Calculated properties

r²SCAN+rVV10 run on K4InBr4Cl in I4/m, no. 87 finished: average volume per atom = 34.2 Å3/atom
r²SCAN+rVV10 run on B2F4 in P21/c finished: average volume per atom = 12.4 Å3/atom; vs experiment: volume 14.07 Å³/atom (diffraction)
r²SCAN+rVV10 run on Ta6CN2 in P-31c, no. 163 finished: average volume per atom = 13.3 Å3/atom
r2SCAN run on ZrGa3 in I4/mmm, no. 139 finished: average volume per atom = 17.2 Å3/atom; vs experiment: volume 17.21 Å³/atom (diffraction)
r2SCAN run on Ta2Ni2RuSi in Cmcm, no. 63 finished: average volume per atom = 13.4 Å3/atom
PBEsol run on Ti2Co in I4/mcm finished: average volume per atom = 14.3 Å3/atom; vs experiment: Ti2Co (Fd-3m): volume 12.70 Å³/atom (diffraction)
PBEsol run on Mg2IrAl2 in P4/nmm, no. 129 finished: average volume per atom = 20.7 Å3/atom
r2SCAN run on Hf3ZnN in Pm-3m, no. 221 finished: average volume per atom = 16.7 Å3/atom
r²SCAN+rVV10 run on orthorhombic BeSiN2 in Pna2_1, no. 33 finished: average volume per atom = 8.3 Å3/atom; vs experiment: volume 8.36 Å³/atom (diffraction)
r2SCAN run on Pt3Ge2 in Cmcm, no. 63 finished: average volume per atom = 16.2 Å3/atom; vs experiment: Pt3Ge2 (Pnma): volume 15.83 Å³/atom (diffraction)
PBEsol run on Ni4Hg2ZnAl2 in I4/mmm, no. 139 finished: average volume per atom = 13.4 Å3/atom
r2SCAN run on Ca3CdZrTi3O12 in P2, no. 3 finished: average volume per atom = 11.7 Å3/atom